DFT results

When RbTl$_2$Br$_3$ (space group No. 164) is calculated with mBJ, the mBJ-calculated energy gap E$_g$ is 3.89 eV.
When AgSbP2S6 (space group P-31c) is calculated with mBJ, the mBJ-calculated energy gap E$_g$ is 1.80 eV.
We ran mBJ on cubic silver(I) phosphate and found that its mBJ-calculated energy gap E$_g$ is 2.08 eV.
We ran mBJ on BaAg2GeS4 (space group I-42m) and found that its mBJ-calculated energy gap E$_g$ is 1.78 eV. As measured, BaAg2GeS4 (I-42m) has a band gap of 2.12 eV (tetragonal).
When SrCaSn (space group No. 62) is calculated with mBJ, the mBJ-calculated energy gap E$_g$ is 0.65 eV.
We ran mBJ on CsRbThBr6 (space group I-4) and found that its mBJ-calculated energy gap E$_g$ is 4.36 eV.
We ran mBJ on CsLuHf$_2$O$_6$ (space group No. 71) and found that its mBJ-calculated energy gap E$_g$ is 6.53 eV.
When disodium acetylide (Na$_2$C$_2$) (space group No. 136) is calculated with mBJ, the mBJ-calculated energy gap E$_g$ is 5.56 eV.
When MoSCl (space group No. 2) is calculated with mBJ, the mBJ-calculated energy gap E$_g$ is 0.82 eV.
When Zr$_2$OSe$_3$ (space group No. 164) is calculated with mBJ, the mBJ-calculated energy gap E$_g$ is 0.70 eV.
When lithium metaborate (LiBO$_2$) (space group No. 33) is calculated with mBJ, the mBJ-calculated energy gap E$_g$ is 10.61 eV. Experimentally, LiBO2 (P21/c) has an optical gap of 7.56 eV (vacuum-UV transmission cutoff).
We ran mBJ on barium zirconium selenide (BaZrSe$_3$) (space group No. 2) and found that its mBJ-calculated energy gap E$_g$ is 1.87 eV.